{"formula": "Be4P2Se", "sg": "I-4m2", "xc": "r2SCAN+rVV10", "average volume per atom [Å3/atom]": 14}
{"formula": "La2Be2O5", "sg": "Ima2", "xc": "r2SCAN", "average volume per atom [Å3/atom]": 11}
{"formula": "MnI2·2H2O", "sg": "Pmmm", "xc": "r2SCAN+rVV10", "average volume per atom [Å3/atom]": 22}
{"formula": "praseodymium magnesium manganese oxide (Pr2MgMnO6)", "sg": "R-3", "xc": "r2SCAN+U", "average volume per atom [Å3/atom]": 11}
{"formula": "manganese oxide (MnO2)", "sg": "P2/m", "xc": "r2SCAN+U", "average volume per atom [Å3/atom]": 10, "experiment": "MnO2 (P42/mnm): volume = 9.26 Å³/atom (diffraction)"}
{"formula": "CdMoTeO6", "sg": "P-421m", "xc": "r2SCAN+D4", "average volume per atom [Å3/atom]": 14, "experiment": "volume = 14.05 Å³/atom (diffraction)"}
{"formula": "PbAl2GeO6", "sg": "R-3", "xc": "r2SCAN+rVV10", "average volume per atom [Å3/atom]": 12}
{"formula": "lithium thallium manganese fluoride (LiTlMnF6)", "sg": "P312", "xc": "r2SCAN+U", "average volume per atom [Å3/atom]": 13}
{"formula": "C3S2Cl4", "sg": "P21/m", "xc": "r2SCAN+D4", "average volume per atom [Å3/atom]": 21}
{"formula": "intermetallic Ba3Ca3InBi2", "sg": "P-62m", "xc": "r2SCAN+rVV10", "average volume per atom [Å3/atom]": 38}
{"formula": "thallium cobalt palladium chloride (Tl2CoPdCl6)", "sg": "P4/mmm", "xc": "r2SCAN+U+rVV10", "average volume per atom [Å3/atom]": 23}
{"formula": "intermetallic Th2Pd5In4", "sg": "R3m", "xc": "r2SCAN", "average volume per atom [Å3/atom]": 22}